First-principles data

We ran HSE06 hybrid DFT on CuHgSeCl (Pbam, no. 55) and found that its theoretical minimum direct band gap is 1.57 eV. When Sr2LuSbO6 (Fm-3m, no. 225) is calculated with HSE06 hybrid DFT, the theoretical minimum direct band gap is 5.43 eV. When Zn3SiAs2Te2 (C2, no. 5) is calculated with HSE06 hybrid DFT, the theoretical minimum direct band gap is 1.66 eV. We ran r2SCAN meta-GGA on Tl2AgCuS2 (Pccm, no. 49) and found that its theoretical minimum direct band gap is 0.67 eV. We ran HSE06 hybrid DFT on ThZnP2 (P3m1, no. 156) and found that its theoretical minimum direct band gap is 1.62 eV and its ρ is 6.22 g/cm3. When Na4Sn3F10 (C2/c, no. 15) is calculated with HSE06 hybrid DFT, the theoretical minimum direct band gap is 4.62 eV. We ran r2SCAN meta-GGA on Ag2ZnTeI2 (P3m1, no. 156) and found that its theoretical minimum direct band gap is 1.57 eV. When NaLi5Sb2 (P4/mmm) is calculated with HSE06 hybrid DFT, the theoretical minimum direct band gap is 1.18 eV and the bandgap calculated with spin–orbit coupling (SOC) is 0.80 eV. We ran r2SCAN meta-GGA on Y2PaC2H3 (R-3m) and found that its theoretical minimum direct band gap is 0.85 eV. We ran HSE06 hybrid DFT on CsPdPSe4 (I4/mcm, no. 140) and found that its theoretical minimum direct band gap is 2.44 eV. When CuAuS (Cmcm) is calculated with HSE06 hybrid DFT, the theoretical minimum direct band gap is 1.18 eV and the ρ is 7.40 g/cm3. We ran HSE06 hybrid DFT on CaMgGeO4 (Pnma) and found that its theoretical minimum direct band gap is 5.59 eV, its ρ is 3.71 g/cm3 and its energy above the convex hull of competing phases is -6 meV per atom. When PbScO2F (P4/mmm, no. 123) is calculated with HSE06 hybrid DFT, the theoretical minimum direct band gap is 3.15 eV. We ran r²SCAN+rVV10 on Ca5P8 (C2/m, no. 12) and found that its theoretical minimum direct band gap is 1.41 eV. We ran HSE06 hybrid DFT on RbScTe2 (R-3m) and found that its theoretical minimum direct band gap is 2.27 eV. When ThGeO4 (F-43m) (no spin) is calculated with r2SCAN meta-GGA, the theoretical minimum direct band gap is 4.77 eV. We ran r²SCAN+rVV10 on demicheleite-(Cl) (bismuth sulfochloride) and found that its theoretical minimum direct band gap is 2.19 eV. Measurements on it find a band gap of 1.89 eV (experimental value quoted from Springer Materials). When Ba3Br4Cl4 (C2/m, no. 12) is calculated with HSE06 hybrid DFT, the theoretical minimum direct band gap is 3.21 eV. When Lu2AgCuTe4 (P2/m, no. 10) is calculated with HSE06 hybrid DFT, the theoretical minimum direct band gap is 1.49 eV. We ran HSE06 hybrid DFT on Cs2CdI2Cl2 (I4/mmm, no. 139) and found that its theoretical minimum direct band gap is 3.41 eV. We ran HSE06 hybrid DFT on defect chalcopyrite mercury gallium telluride and found that its theoretical minimum direct band gap is 1.53 eV. When Ag3VO4 (silver orthovanadate) (R3c, no. 161) is calculated with HSE06 hybrid DFT, the theoretical minimum direct band gap is 2.53 eV. We ran HSE06 hybrid DFT on BaCaNCl (R3m, no. 160) and found that its theoretical minimum direct band gap is 2.73 eV. When NaCaSb (Pnma) is calculated with HSE06 hybrid DFT, the theoretical minimum direct band gap is 1.78 eV.